Simulation summary

face-centered cubic copper
functional: GFN1-xTB (tight binding)
longitudinal sound velocity v_l (polycrystalline): 3.565 km s⁻¹
polycrystalline shear wave velocity: 1.537 km s⁻¹
Θ_D (elastic): 214.6 K
expt.: longitudinal speed of sound = 4660 m/s (sheet, grade M-1, acoustic wave velocities), transverse speed of sound = 2300 m/s (298 K), Debye temperature = 315 K (3-layer polytype, calorimetric, Debye curve matched to heat capacity at half of 3R)

open-framework elemental silicon (Si24)
functional: SCC-DFTB (tight binding)
longitudinal sound velocity v_l (polycrystalline): 8.444 km s⁻¹
polycrystalline shear wave velocity: 4.835 km s⁻¹
Θ_D (elastic): 570.8 K
expt.: Si (Fd-3m): longitudinal speed of sound = 8.99 km/s (single crystal), transverse speed of sound = 5.84 km/s (approximate, anisotropic), Debye temperature = 625 K (approximate value)

Co2PtNi (P4/mmm)
functional: RPBE
longitudinal sound velocity v_l (polycrystalline): 5.149 km s⁻¹
polycrystalline shear wave velocity: 2.816 km s⁻¹
Θ_D (elastic): 402.5 K

ordered Cd0.25Hg0.75Te (P-43m)
functional: Stillinger-Weber (force field)
longitudinal sound velocity v_l (polycrystalline): 2.901 km s⁻¹
polycrystalline shear wave velocity: 1.445 km s⁻¹
Θ_D (elastic): 149.3 K

RuRhAl2 (Fm-3m)
functional: PET-MAD-S 1.6 (machine-learned potential)
longitudinal sound velocity v_l (polycrystalline): 6.502 km s⁻¹
polycrystalline shear wave velocity: 3.691 km s⁻¹
Θ_D (elastic): 516.0 K

vacancy-ordered double perovskite caesium hexachloromolybdate(IV) (Fm-3m)
functional: SevenNet-l3i5 (machine-learned potential)
longitudinal sound velocity v_l (polycrystalline): 2.219 km s⁻¹
polycrystalline shear wave velocity: 1.130 km s⁻¹
Θ_D (elastic): 117.6 K

Pd3Cd7 (Im-3m)
functional: PET-OMat-S (machine-learned potential)
longitudinal sound velocity v_l (polycrystalline): 2.871 km s⁻¹
polycrystalline shear wave velocity: 0.852 km s⁻¹
Θ_D (elastic): 103.4 K

cubic strontium titanium oxide
functional: PBEsol
longitudinal sound velocity v_l (polycrystalline): 8.144 km s⁻¹
polycrystalline shear wave velocity: 4.774 km s⁻¹
Θ_D (elastic): 691.7 K
expt.: longitudinal speed of sound = 8.03 km/s (perovskite, isotropic aggregate), transverse speed of sound = 4.778 km/s (perovskite, 298 K, Hill average of single-crystal elastic constants, ultrasonic pulse), Debye temperature = 433 K (oxygen-deficient, n-type)

cesium lead tribromide (Pm-3m), on the lattice of CsPbI3
functional: MACE-MPA-0 (machine-learned potential)
longitudinal sound velocity v_l (polycrystalline): 1.870 km s⁻¹
polycrystalline shear wave velocity: 1.143 km s⁻¹
Θ_D (elastic): 100.3 K

SnCu3Hf4O12 (Im-3)
functional: MACE-MPA-0 (machine-learned potential)
longitudinal sound velocity v_l (polycrystalline): 6.054 km s⁻¹
polycrystalline shear wave velocity: 3.212 km s⁻¹
Θ_D (elastic): 468.0 K

titania (Fd-3m)
functional: CHGNet 0.3.0 (machine-learned potential)
longitudinal sound velocity v_l (polycrystalline): 6.892 km s⁻¹
polycrystalline shear wave velocity: 3.660 km s⁻¹
Θ_D (elastic): 523.5 K
expt.: TiO2 (P42/mnm): longitudinal speed of sound = 9.26 km/s (Voigt-Reuss-Hill average of measured elastic constants); TiO2 (rutile, P42/mnm): transverse speed of sound = 5400 m/s, or 5.4 km/s (average value), Debye temperature = 740 K (298 K, calorimetric, heat capacity)

Al4P2AsSb (Cm)
functional: PBE
longitudinal sound velocity v_l (polycrystalline): 6.125 km s⁻¹
polycrystalline shear wave velocity: 3.501 km s⁻¹
Θ_D (elastic): 403.7 K

ordered In0.75Ga0.25N (Pm-3m)
functional: PBE
longitudinal sound velocity v_l (polycrystalline): 6.111 km s⁻¹
polycrystalline shear wave velocity: 3.512 km s⁻¹
Θ_D (elastic): 502.1 K

pyrochlore silver tantalate (Fd-3m)
functional: PET-MAD-S 1.6+D3(BJ) (machine-learned potential)
longitudinal sound velocity v_l (polycrystalline): 5.151 km s⁻¹
polycrystalline shear wave velocity: 2.798 km s⁻¹
Θ_D (elastic): 385.7 K

La3InB (Pm-3m)
functional: PET-OMat-S (machine-learned potential)
longitudinal sound velocity v_l (polycrystalline): 3.338 km s⁻¹
polycrystalline shear wave velocity: 1.715 km s⁻¹
Θ_D (elastic): 183.4 K

Fe (Fm-3m)
functional: PET-MAD-S 1.6 (machine-learned potential)
longitudinal sound velocity v_l (polycrystalline): 6.878 km s⁻¹
polycrystalline shear wave velocity: 3.986 km s⁻¹
Θ_D (elastic): 615.2 K
expt.: Fe (Im-3m): longitudinal speed of sound = 5.97 km/s (polycrystal, Armco iron, commercial purity), transverse speed of sound = 3200 m/s, or 3.2 km/s; Fe (α, bcc, Im-3m): Debye temperature = 467 K

rock-salt GeSe (Fm-3m)
functional: PBEsol
longitudinal sound velocity v_l (polycrystalline): 4.759 km s⁻¹
polycrystalline shear wave velocity: 2.875 km s⁻¹
Θ_D (elastic): 339.9 K

ordered Sr0.5Ca0.5SnO3 (Fm-3m)
functional: MACE-MPA-0 (machine-learned potential)
longitudinal sound velocity v_l (polycrystalline): 6.793 km s⁻¹
polycrystalline shear wave velocity: 3.887 km s⁻¹
Θ_D (elastic): 537.8 K

CaF2-type PtGa2
functional: MACE-MPA-0 (machine-learned potential)
longitudinal sound velocity v_l (polycrystalline): 3.302 km s⁻¹
polycrystalline shear wave velocity: 1.274 km s⁻¹
Θ_D (elastic): 163.9 K

NbO2 (Pa-3)
functional: SevenNet-l3i5 (machine-learned potential)
longitudinal sound velocity v_l (polycrystalline): 7.020 km s⁻¹
polycrystalline shear wave velocity: 3.084 km s⁻¹
Θ_D (elastic): 463.4 K
expt.: NbO2 (tetragonal, I41/a): longitudinal speed of sound = 7.877 km/s (298 K, Hill average from single-crystal constants, ultrasonic pulse), transverse speed of sound = 4.069 km/s (298 K, Hill average from single-crystal constants, ultrasonic pulse), Debye temperature = 594.8 K (296 K, from elastic constants, Hill average of measured single-crystal constants)

barium metal-I
functional: PET-MAD-S 1.6 (machine-learned potential)
longitudinal sound velocity v_l (polycrystalline): 2.194 km s⁻¹
polycrystalline shear wave velocity: 1.344 km s⁻¹
Θ_D (elastic): 111.0 K
expt.: longitudinal speed of sound = 2080 m/s (295 K), transverse speed of sound = 1160 m/s (295 K), Debye temperature = 110 K (bcc)

rock-salt titanium mononitride (Fm-3m)
functional: GFN1-xTB (tight binding)
longitudinal sound velocity v_l (polycrystalline): 8.130 km s⁻¹
polycrystalline shear wave velocity: 4.256 km s⁻¹
Θ_D (elastic): 676.8 K
expt.: longitudinal speed of sound = 9.4 km/s (Brillouin scattering), transverse speed of sound = 5.72 km/s (Brillouin scattering), Debye temperature = 636 K (B1, calorimetric, computed per mole of metal atoms, not per mole of all atoms, low-temperature specific heat)

L12 Ni3Pd
functional: PET-OMat-S (machine-learned potential)
longitudinal sound velocity v_l (polycrystalline): 5.488 km s⁻¹
polycrystalline shear wave velocity: 2.860 km s⁻¹
Θ_D (elastic): 416.2 K

antiperovskite ZnCo3C
functional: MACE-MPA-0 (machine-learned potential)
longitudinal sound velocity v_l (polycrystalline): 6.325 km s⁻¹
polycrystalline shear wave velocity: 3.363 km s⁻¹
Θ_D (elastic): 512.3 K

L12 Pd3Sn (Pm-3m)
functional: PET-OMAD-S (machine-learned potential)
longitudinal sound velocity v_l (polycrystalline): 4.678 km s⁻¹
polycrystalline shear wave velocity: 2.340 km s⁻¹
Θ_D (elastic): 312.3 K

rock-salt gallium(III) nitride
functional: SevenNet-0 (machine-learned potential)
longitudinal sound velocity v_l (polycrystalline): 7.266 km s⁻¹
polycrystalline shear wave velocity: 3.720 km s⁻¹
Θ_D (elastic): 580.1 K
expt.: GaN (P63mc): longitudinal speed of sound = 7.8 km/s (from the single-crystal elastic constants), transverse speed of sound = 4.444 km/s (single crystal, average of measured single-crystal elastic constants); GaN (wurtzite, P63mc): Debye temperature = 600 K

rock-salt indium(III) arsenide (Fm-3m)
functional: PBEsol
longitudinal sound velocity v_l (polycrystalline): 3.975 km s⁻¹
polycrystalline shear wave velocity: 2.019 km s⁻¹
Θ_D (elastic): 238.3 K
expt.: InAs (F-43m): longitudinal speed of sound = 4.2 km/s, transverse speed of sound = 2.35 km/s; InAs (cubic, F-43m): Debye temperature = 251 K

Pd3Li (Pm-3m)
functional: PET-OMAD-S (machine-learned potential)
longitudinal sound velocity v_l (polycrystalline): 4.708 km s⁻¹
polycrystalline shear wave velocity: 2.337 km s⁻¹
Θ_D (elastic): 325.0 K

MgCoTi4O8 (F-43m)
functional: MACE-MPA-0 (machine-learned potential)
longitudinal sound velocity v_l (polycrystalline): 7.548 km s⁻¹
polycrystalline shear wave velocity: 3.321 km s⁻¹
Θ_D (elastic): 499.3 K

Cd2Mn2O7 (Fd-3m)
functional: MACE-MPA-0 (machine-learned potential)
longitudinal sound velocity v_l (polycrystalline): 5.855 km s⁻¹
polycrystalline shear wave velocity: 3.059 km s⁻¹
Θ_D (elastic): 452.2 K

rock-salt scandium mononitride
functional: MACE-MPA-0 (machine-learned potential)
longitudinal sound velocity v_l (polycrystalline): 9.839 km s⁻¹
polycrystalline shear wave velocity: 6.218 km s⁻¹
Θ_D (elastic): 901.9 K
expt.: Debye temperature = 721 K

Pt2Y (Fd-3m)
functional: PET-OMat-S (machine-learned potential)
longitudinal sound velocity v_l (polycrystalline): 4.175 km s⁻¹
polycrystalline shear wave velocity: 2.183 km s⁻¹
Θ_D (elastic): 272.9 K